DFT results

At the HSE06 level, Ba1 Cu1 O5 Yb2 (Pnma, orthorhombic) shows an atomic volume of 13.3 Å3/atom. In the lab, it shows a volume of 13.28 Å³/atom (diffraction).
At the HSE06 level, orthorhombic KClO4 shows a calculated VBM–CBM gap of 7.90 eV. Experiment gives it a band gap of 6.0 eV (approximate value).